DFT results

## Li2PbGeTe4 (space group I-4, No. 82)
HSE06@PBE results
theoretical minimum vertical band gap: 1.111 eV

## MgTiO3 (magnesium titanium oxide) (space group C2/m, No. 12), (001) plane strained biaxially by +4.5%
PBE results
theoretical minimum vertical band gap: 2.953 eV
lab value: unstrained MgTiO3 (R-3): band gap 3.7 eV (298 K)

## zinc-blende ZnTe
r2SCAN+D3(BJ)+SOC results
theoretical minimum vertical band gap: 1.609 eV
lab value: band gap 2.25 eV (sphalerite, at Γ)

## LiAg3Cl4 (lithium silver chloride) (space group P-43m, No. 215)
GFN1-xTB (tight binding) results
theoretical minimum vertical band gap: 3.066 eV

## glaserite-type K1.5Na0.5CrO4
LAK results
theoretical minimum vertical band gap: 3.275 eV

## Ga2AlPAs2 (space group P3m1, No. 156)
HSE06@PBE results
theoretical minimum vertical band gap: 1.880 eV

## LiHS (space group Pmc21, No. 26), [010] axis strained uniaxially by -1%
PBE+D3(BJ) results
theoretical minimum vertical band gap: 3.420 eV

## SrBaZr2O6 (space group P4/mmm)
PBE0@PBE results
theoretical minimum vertical band gap: 6.124 eV

## Ga3LuO6 (gallium lutetium oxide) (space group Cm, No. 8)
HSE06@PBE results
theoretical minimum vertical band gap: 4.087 eV

## β-TaNO, -3.6% [001] uniaxial strain, lateral dimensions fixed
HSE06@PBE results
theoretical minimum vertical band gap: 3.293 eV
lab value: unstrained TaNO (P21/c): smallest direct gap 2.67 eV (powder, optical)

## ordered Mg0.2Cd0.8S0.6Se0.4 (space group Cm, No. 8)
PBE0@PBE results
theoretical minimum vertical band gap: 1.589 eV

## Ga4HfO8 (gallium hafnium oxide) (space group C2/m, No. 12)
PBE0@PBE results
theoretical minimum vertical band gap: 5.409 eV

## SnWO5 (tin tungsten oxide) (space group Cm, No. 8), at a pressure of 5 GPa
PBE0@PBE results
theoretical minimum vertical band gap: 4.817 eV

## ScGa2Al3N6 (scandium gallium aluminum nitride) (space group P3m1, No. 156)
PBEsol results
theoretical minimum vertical band gap: 2.890 eV

## CeO2 (cerium oxide) (space group P42/mnm, No. 136)
HSE06 results
theoretical minimum vertical band gap: 4.216 eV
lab value: CeO2 (fluorite, Fm-3m): smallest direct gap 3.37 eV (powder, diffuse reflectance)

## Ga5AlP6 (gallium aluminum phosphide) (space group P3m1, No. 156), sheared by +2.25% between the [0001] and [1-100] axes
HSE06@PBE results
theoretical minimum vertical band gap: 2.505 eV

## LaScAl2O6 (lanthanum scandium aluminum oxide) (space group P21/c, No. 14)
PBEsol0 results
theoretical minimum vertical band gap: 5.992 eV

## O3-LiCoO2
GW (G0W0@PBE) results
theoretical minimum vertical band gap: 2.073 eV

## wurtzite AlN (space group P63mc), +3.6% shear strain between [0001] and [1-100]
HSE06 results
theoretical minimum vertical band gap: 5.335 eV
lab value: unstrained AlN (wurtzite, P63mc): band gap 6.2 eV (298 K)

## Al2B2N3As (space group Pmm2)
rev-vdW-DF2 results
theoretical minimum vertical band gap: 1.397 eV

## InAlPAs (space group R3m), +2% biaxial strain in the (0001) plane
HSE06@PBE results
theoretical minimum vertical band gap: 1.426 eV

## PbAl2ZrO6 (lead aluminum zirconium oxide) (space group R32, No. 155), at the lattice parameters of BaAl2ZrO6
SCAN results
theoretical minimum vertical band gap: 3.280 eV

## YSc2InN4 (yttrium scandium indium nitride) (space group I-4m2, No. 119), ε_biax = +1.5% in the (001) plane, all other strains zero
optB88-vdW results
theoretical minimum vertical band gap: 0.839 eV

## ordered MgGe0.5Si0.5N2 (space group P21, No. 4), (010) plane strained biaxially by +0.5%
PBE0@PBE results
theoretical minimum vertical band gap: 5.560 eV

## InGaAl2Sb4 (space group P-4m2), -1% uniaxial strain along [110]
PBE results
theoretical minimum vertical band gap: 0.263 eV

## Mg3ZnSe4 (space group P-43m)
HSE06+D3(BJ) results
theoretical minimum vertical band gap: 3.117 eV

## ordered Rb0.5K0.5BiO2 (space group C2, No. 5)
RPBE+D3 results
theoretical minimum vertical band gap: 2.119 eV

## BiFeO3 (bismuth iron oxide) (space group R3c, No. 161), alternating spin-up and spin-down (0001) planes
AM05 results
theoretical minimum vertical band gap: 0.820 eV

## PbSe (lead selenide), freestanding sheet, +2.4% in-plane biaxial strain
PBEsol results
theoretical minimum vertical band gap: 1.261 eV

## Y3AlO6 (yttrium aluminum oxide) (space group R3, No. 146)
revTPSS results
theoretical minimum vertical band gap: 4.777 eV

## Y8O8STe3 (space group P4/mmm, No. 123), at a pressure of 8 GPa
PBE results
theoretical minimum vertical band gap: 1.757 eV

## GeSe2 (space group I-42d)
HSE06 results
theoretical minimum vertical band gap: 2.600 eV
lab value: GeSe2 (P21/c): band gap 2.74 eV (at an unstated temperature)